Computed values

r2SCAN run on Na2O (sodium oxide) [P4/nmm] finished: volume = 14 Å³ per atom [lab value: Na2O (Fm-3m): volume 14.25 Å³/atom (diffraction)]